First-principles data

Formula  Space group  Case  Functional  Remark  Result  measured
La5YO9  R3  +2.4% biaxial strain in the (0001) plane  PBEsol  -  calculated electronic band gap 3.63 eV  -
tetragonal F4 Li2 Mn1  P4322  -  PBE+U  -  atomic volume 11.4 Å^3/atom  -
tetragonal La2 Mg1 O4  I4/mmm  -  PBE  -  atomic volume 13.9 Å^3/atom  -
T2-V5B2Si  -  +2% uniaxial strain parallel to [001]  PBEsol  -  atomic volume 11.1 Å^3/atom  unstrained V5B2Si (I4/mcm): volume = 11.38 Å³/atom (diffraction)
cubic Hf1 O1 S1  P213  -  PBE  -  ν_H 0.316; polycrystalline longitudinal sound velocity 5.160 km/s; aggregate shear-wave velocity V_S 2.676 km/s; elastic-constant Debye temperature T_D 357.3 K  -
Li2PdAl  F-43m  on the lattice of Li2AgAl  PBEsol  -  elastic modulus C44 40.00 GPa; direction-averaged Drude plasma frequency 7.047 eV; bulk resistivity × MFP, directional mean 8.772 10⁻¹⁶ Ω m²; ν_H 0.273; polycrystalline longitudinal sound velocity 4.563 km/s; aggregate shear-wave velocity V_S 2.548 km/s  -
Sc2O3  P42/mcm  -  revTPSS  doubtful: it includes the strain energy of another functional's geometry  ΔH_f -3.14 eV per atom  Sc2O3 (Ia-3): formation enthalpy = -1905 kJ/mol
hexagonal N2 Ti1 Zr1  P-6m2  biaxially strained by -0.75% in the (0001) plane  LDA  -  mean density of states in a window of roughly ±0.2 eV centred on E_F 0.274 states/eV per atom; strain energy E_s 2.442 meV/atom; mean in-plane stress σ_∥ (positive = tensile) -4.915 GPa  -